LaSeF [P6_3mc, no. 186] by SCAN -> calculated minimum direct energy gap 3.147 eV; vs observed: LaSeF (P4/nmm): band gap = 2.3 eV (powder, diffuse reflectance)